We ran DFT-r2SCAN on SnGaZn₂Pd₄ (space group P4/mmm) and found that its density ρ is 10.26 g cm⁻³, its ⟨d_NN⟩ is 2.668 Å, its a is 4.288 Å, its cell parameter along the c axis is 6.556 Å and its ⟨d⟩ from the Ga site to its 8 NNs is 2.637 Å.
We ran DFT (LDA) on Ga3PAsSb (space group Cm) and found that its E_f is -0.25 eV/atom.
When LuMgNO (space group P4/mmm) (+2% biaxial strain in the (110) plane) is calculated with DFT-r2SCAN (remark: doubtful), the average ε_∞ is 5.808 and the static refractive index n(0) averaged over directions is 2.410.
We ran DFT-PBEsol on In₂ScLuN₄ (space group Cmmm) (remark: doubtful: the gap is so narrow that the bands may be inverted) and found that its electron band mass is 0.06 m_e.
When Au₃Sr₂Si (space group Pmm2) is calculated with DFT-HSE06, the E_f is -0.63 eV/atom.
We ran DFT-PBEsol on PtNiGeO₆ (space group Cm) and found that its directionally averaged hole effective mass (harmonic mean) is 2.799 m_e.
We ran DFT-HSE06 on tetragonal scheelite bismuth vanadate and found that its calculated electronic band gap is 3.29 eV.
We ran DFT-PBEsol on Au₃Nb₂ (space group Immm) and found that its bulk modulus B_0 is 200 GPa.
We ran DFT-r2SCAN on HgMgRb₂F₆ (space group Fm3̄m) (remark: without LO-TO splitting) and found that its highest Γ-point phonon frequency is 502 cm^-1.
When AlZnMg (space group Cmcm) is calculated with optB88-vdW (remark: doubtful: it includes the strain energy of another functional's geometry), the E_f is -0.02 eV/atom.
When Na2InPS4 (space group I-42m) is calculated with PET-OMat-S (machine-learned potential) (remark: without LO-TO splitting), the highest Γ-point phonon frequency is 508 cm^-1.
We ran DFT-r2SCAN on MoTiC (space group R3̄m) (at the lattice parameters of TiNbC) and found that its near-Fermi-level density of states (DOS, window half-width ≈ 0.2 eV) is 0.895 states/eV per atom, its ħω_p (directional average) is 2.827 eV, its ab-plane unscreened plasma frequency is 3.097 eV, its c-axis Drude plasma frequency is 2.191 eV, its mean ρ_0 × λ over crystal directions is 14.41 10⁻¹⁶ Ω m² and its basal-plane ρλ is 12.52 10⁻¹⁶ Ω m².
We ran rVV10 on Ti2SiAsTe2 (space group P-4m2) and found that its atomic volume is 21.8 A^3/atom.
We ran optB86b-vdW on Mg2LuAg (space group F-43m) (on the lattice of Mg2LaAg) and found that its near-Fermi-level density of states (DOS, window half-width ≈ 0.2 eV) is 0.709 states/eV per atom and its Fermi velocity averaged over the Fermi surface is 5.283 10⁵ m/s.
When La₂AsS (space group P4/mmm) is calculated with PET-OMAD-S (machine-learned potential), the bulk modulus B_0 is 73 GPa.
We ran DFT-PBEsol on Ga₂AgCuPt₄ (space group Cmmm) and found that its E_f is -0.40 eV/atom.
When Hf₃CO₂ (space group Immm) is calculated with MACE-MPA-0 (machine-learned potential) (remark: without LO-TO splitting), the highest Γ-point phonon frequency is 544 cm^-1.
When Ga₃InN₄ (space group P4̄3m) (-1% uniaxial strain parallel to [110]) is calculated with DFT (LDA), the calculated electronic band gap is 1.08 eV. Measurements on In0.25Ga0.75N (alloy, wurtzite, P63mc) find a band gap of 2.71 eV (film, spectroscopic ellipsometry).
When TaCsOBrCl₃ (space group P1) is calculated with r2SCAN+D3(BJ), the lowest ω_opt(Γ) (< 0 if imaginary) is 37.27 cm^-1.
We ran OFR2 on MoWAl₂ (space group Fm3̄m) and found that its atomic volume is 14.9 A^3/atom.
We ran r2SCAN+SOC on Pt3Ru3GeSi2 (space group P-62m) and found that its E_f is -0.30 eV/atom.
When Pt₃V (space group Pm3̄m) (ε = +2% along [111], all other strain components zero) is calculated with DFT-PBEsol (remark: doubtful), the net magnetization is 0.31 μB/atom. When unstrained Pt3V (Cu3Au type, Pm-3m) is measured, the saturation moment per atom is 0.0253 μB (atomically ordered).
When β-cristobalite silica (space group I4̄2d) (+3.6% shear, axes [110] and [001]) is calculated with r2SCANh, the calculated minimum direct energy gap is 7.386 eV. In the lab, unstrained SiO2 (P42/mnm) shows an optical gap of 8.75 eV (single crystal, 290 K, optical absorption threshold).
We ran DFT-r2SCAN on Sc4HfTiIn6 (space group I4/mmm) (+2.25% biaxial strain in the (001) plane) (remark: doubtful: two programs disagree under PBEsol) and found that its cell parameter along the c axis is 25.82 Å.
We ran AFQMC on Be₂SrP₂ (space group P3̄m1) and found that its cohesive energy is 3.958 eV/atom.
When CsYW2O8 (space group P-3m1) is calculated with DFT-PBEsol, the electron band mass is 1.13 m_e.
When ZB indium phosphide (+2% (110) biaxial strain, out-of-plane dimension fixed) is calculated with LDA+SOC (remark: without LO-TO splitting), the highest Γ-point phonon frequency is 290 cm^-1. Experiment gives unstrained InP (zinc blende (B3), F-43m) a highest zone-centre phonon of 306.9 cm⁻¹ (confocal micro-Raman).
We ran DFT-r2SCAN on Al₂Ti₆C (space group P4/mmm) (at the lattice parameters of Ti₆Ga₂C) and found that its ⟨d_NN⟩ is 2.411 Å and its ⟨d⟩ from the Al site to its 12 NNs is 2.887 Å.
We ran AM05+SOC on ZrHfB₄ (space group Pmmm) (m/n superlattice, m = 1, n = 1) and found that its near-Fermi-level density of states (DOS, window half-width ≈ 0.4 eV) is 0.099 states/eV per atom.
When AgBa₂O₂F (space group R3̄m) is calculated with DFT (LDA), the electron band mass is 0.88 m_e.
We ran DFT-PBEsol on HgHfSe₂ (space group R3̄m) and found that its atomic volume is 28.5 A^3/atom.
We ran DFT-r2SCAN on SrCuF4 (space group I4/mcm) and found that its lowest ω_opt(Γ) (< 0 if imaginary) is 75.73 cm^-1.